Computed values

DFT-r2SCAN gives CsCl-type MgPd in Pm-3m (remark: doubtful) a mean Fermi velocity ⟨v_F⟩ of 6.475 10⁵ m/s.
HSE06@PBE gives Al1 As2 Ga2 Sb1 in I4̄m2, tetragonal a computed band gap of 0.98 eV.
MS2 predicts that gray tin (Sn) (P = 2 GPa) has a DOS within ~0.2 eV of E_F of 0.027 states/eV per atom.
DFT-PBEsol predicts that As3 Bi1 Y4 in Pm3̄m, cubic has a G_VRH of 48.26 GPa, a polycrystalline Young's modulus (Hill) of 119.3 GPa, a highest Gamma-point phonon wavenumber of the calculated cell of 213.0 cm-1, an excess enthalpy over a mechanical mixture of Fm3̄m YAs and Fm3̄m YBi of 73.19 meV atom⁻¹, a Voigt-Reuss-Hill Poisson ratio ν_VRH of 0.236 and a longitudinal sound speed in the polycrystalline material of 4.659 km/s.
DFT-r2SCAN predicts that YScGa2N4 in P4mm has a volume of 11.6 Å³/atom.
PET-MAD-S 1.6 (machine-learned potential) predicts that CaC₂-I in I4/mmm, tetragonal has a volume of 16.2 Å³/atom. As measured, CaC2 (P-1) has a volume of 16.32 Å³/atom (diffraction).
DFT (LDA) predicts that Ba3SrTe4 in Pm-3m has a volume of 39.3 Å³/atom.
B3LYP predicts that Cu1 S2 Sc1 in P3m1, trigonal (+1.6% strain applied along the [0001] axis) has a computed band gap of 2.05 eV. Experimentally, unstrained Cu1 S2 Sc1 (P3m1) has a band gap of 1.8 eV (optical absorption).
PBE0@PBE predicts that cubic antiperovskite K₃AuO ((001) plane strained biaxially by -0.5%) has a computed band gap of 2.59 eV.
PET-OMAD-S (machine-learned potential) gives rhombohedral KNbO₃ (P = 6 GPa) a volume of 12.3 Å³/atom. When KNbO3 (P4mm) at ambient pressure is measured, the volume is 12.98 Å³/atom (diffraction).
HSE06@PBE gives Cd2SSe in P-4m2 (+2% uniaxial strain along [001]) a computed band gap of 1.59 eV.
DFT-r2SCAN predicts that B2 N1 P1 in P4̄m2, tetragonal ((001) plane strained biaxially by -0.5%) has a strain perpendicular to the (001) plane of 0.237 %.
DFT-PBEsol predicts that zinc-blende ZnSe in F-43m has a unit-cell parameter a of 5.630 angstrom, a D_calc of 5.374 g/cm3 and an avg. NN distance r_NN of 2.438 angstrom. In experiments on ZnSe (F-43m), a = 5.667 Å (cubic) and the density is 5.27 g/cm³ (zincblende).
DFT-PBEsol gives RbLuTe2 in R-3m a bulk modulus K of 31 GPa.
PET-OMAD-S (machine-learned potential) gives L21 NbRu₂Al (P = 12 GPa) a G_VRH of 143.4 GPa, a polycrystalline Young's modulus (Hill) of 367.9 GPa, an elastic constant C11 of 472.7 GPa, an elastic constant C12 of 188.0 GPa, an elastic constant C44 of 144.1 GPa and a Voigt-Reuss-Hill Poisson ratio ν_VRH of 0.283.
PET-OMAD-S (machine-learned potential) predicts that alpha-Hf ([0001], [112̄0] shear strain component = +1.5%) has an E_strain of 0.584 meV atom⁻¹ and a shear stress of 0.594 GPa.